Simulation summary

[HSE06 hybrid DFT] rutile germania, Fe-on-Ge substitution (FeGe), 25% Fe: theoretical largest eigenvalue gap in the neighborhood of the Fermi level = 1.806 eV, theoretical electronic gap between occupied and empty levels = 1.806 eV, total magnetization of the cell = 2 Bohr magnetons, maximum local spin moment = 1.757 Bohr magnetons [measured: undoped GeO2 (rutile, P42/mnm): band gap = 4.68 eV (10 K, optical absorption)]
[SevenNet-l3i5 (machine-learned potential)] Ca3O4Sr (space group #166): second-order elastic constant C44 = 65.00 GPa
[DFT-LDA] K2S (space group Fm-3m), (111) surface, 4.2 Å film (remark: doubtful: it includes the strain energy of another functional's geometry): surface formation energy = 0.25 J/m2
[PBE+D3] C2GeSi5 (space group #160), (11-20) surface plane, 8.2 Å film: average DOS within approximately ±0.2 eV of the Fermi level = 0.157 states/eV per atom
[MACE-MPA-0 (machine-learned potential)] Co2S4Zn (space group #141), Li-on-Zn substitution (LiZn), 1 in 4: energy of substitution = -0.55 eV
[HSE03] CoNiTi2O6 (space group R3) (remark: not the ground state): theoretical energy gap = 3.26 eV
[r2SCAN meta-GGA] SSe2Zn3 (space group #36): atomic volume = 21.6 Å3/atom
[DFT (PBE)] AlGaIn2O6 (space group #146), neutral In on the Ga site (InGa), 40-atom cell: mean radial shift ⟨Δr⟩ of the defect's first neighbours (negative if inward) = 0.110 Å, maximum displacement of a host atom from its unrelaxed position = 0.159 Å